Calculated properties

Crystal & Symmetry & Case & measured & Method & Remark & Result \\
\hline
LaAuGe & P63mc & - & volume 23.45 Å³/atom (diffraction) & MACE-MPA-0 (machine-learned potential) & - & volume 24.4 Å³/atom \\
beta-tungsten monoboride & - & under an applied pressure of 10 GPa & WB (β, orthorhombic Bf CrB-type, Cmcm) at ambient pressure: band gap 0 eV (metallic, no gap) & r2SCAN meta-GGA & - & calculated band gap 0.00 eV \\
Cl4LiNa3 & #215 & - & - & DFT-LDA & - & formation energy -1.88 eV/atom \\
α-quartz silica & - & under an applied pressure of 20 GPa & SiO2 (P3121) at ambient pressure: volume 12.58 Å³/atom (diffraction) & CHGNet 0.3.0+D3(BJ) (machine-learned potential) & - & volume 9.3 Å³/atom \\
BAlAsSb & P3m1 & - & - & PET-OMat-S (machine-learned potential) & - & formation energy 0.33 eV/atom \\
BiSb3Te6 & #160 & - & - & DFT-LDA & - & formation energy -0.14 eV/atom \\
bcc indium & - & - & In (I4/mmm): volume 26.14 Å³/atom (diffraction) & DFT (PBE) & - & volume 27.7 Å³/atom \\
rock-salt NaCl & Fm-3m & - & volume 21.99 Å³/atom (293 K, diffraction) & r2SCAN+D3(BJ) & - & volume 21.4 Å³/atom \\
Cr2Hf2N5Zr & #139 & in the unit cell of Hf2ZrTi2N5 & - & rSCAN & - & density of states within about 0.2 eV of the Fermi level 0.294 states/eV per atom; spin polarisation near the Fermi level 22.40 %; largest spin moment on one atom 3.002 μB \\
BaHfO6SrTi & #129 & -2.25% biaxial strain parallel to (001) & - & DFT (PBEsol) & - & strain normal to the (001) plane 1.274 % \\
Mo2Ta2W & #69 & +1.6% strain along [001], no Poisson relaxation & - & EAM (force field) & - & energy relative to the unstrained cell 4.907 meV/atom; uniaxial stress, positive in tension 5.879 GPa \\
ScIn2Al2N5 & C2/m & - & - & DFT (PBEsol) & doubtful: it includes the strain energy of another functional's geometry & formation energy -0.74 eV/atom \\
Mo2Se7TeW2 & #156 & -4.5% biaxial strain parallel to (0001) & - & DFT-LDA & - & calculated band gap 0.32 eV \\
BIn3N4 & #6 & - & - & r2SCAN meta-GGA & - & mean electron effective mass 0.09 m_e \\
BaO6SnSrZr & #216 & - & - & SevenNet-0+D3(BJ) (machine-learned potential) & - & volume 14.4 Å³/atom \\
Ni5Pd2Pt & #123 & - & - & DFT (PBEsol) & - & net magnetic moment 0.55 μB/atom \\